compound; space group; case; method; remark; result; measured
monoclinic ordered Zr0.5Ti0.5Si; P21/m, #11; -; PET-MAD-S 1.6 (machine-learned potential); -; formation energy -0.87 eV per atom; -
Ir2P; Fm-3m; neutral Ir vacancy, 24-atom cell, P-rich; MACE-MPA-0 (machine-learned potential); -; formation energy 0.36 eV; -
orthorhombic YAlO3; Imma, #74; -; PBEsol; -; hole mass (harmonic mean over directions) 0.953 m_e; -
cubic Hg3Te2Br2; I213, #199; antimony substitutional on tellurium (Sb_{Te}), 1 in 8; HSE06@PBE; doubtful; "computed widest gap near the Fermi level 0.876 eV; net spin moment of the cell 1 μB"; undoped Hg3Te2Br2 (cubic, I213): band gap 2.7 eV
tetragonal Ba2CoNiO5; P4/mmm, #123; -; PBE; -; "density of states within about 0.4 eV of the Fermi level 0.745 states/eV per atom; spin polarisation near the Fermi level -75.69 %; largest spin moment on one atom 2.437 μB"; -
rhombohedral Si3C; R-3m, #166; boron substitutional on carbon (B_{C}), 1 in 8; PBEsol; -; density of states within about 0.4 eV of the Fermi level 0.175 states/eV per atom; -
titanite (CaTiSiO5); C2/c, #15; neutral titanium on the silicon site (Ti_{Si}), 32-atom cell; PBEsol; -; "mean outward shift of the defect site's first shell of neighbours 0.153 Å; largest shift of a host atom 0.186 Å"; -
cubic Na2S; Fm-3m, #225; (110) surface, 20.3 Å film; PBE; -; electron affinity 2.20 eV; -
L12-ordered Au3Cu; -; (111) surface, 11.5 Å film; r²SCAN+D4; doubtful; density of states within about 0.2 eV of the Fermi level 0.411 states/eV per atom; -
2H-TaS2; P63/mmc, #194; atomically thin sheet, 2 layers; r²SCAN+D3(BJ)-ATM; -; work function 6.08 eV; TaS2 (P63/mmc): work function 5.6 eV
monoclinic YTaBr8; P2, #3; -; PET-OMat-S+D3(BJ) (machine-learned potential); -; volume 32.6 Å³ per atom; -
tetragonal SnP; -; (110) surface, 10.8 Å film; PET-MAD-S 1.6 (machine-learned potential); -; surface energy 0.52 J/m²; -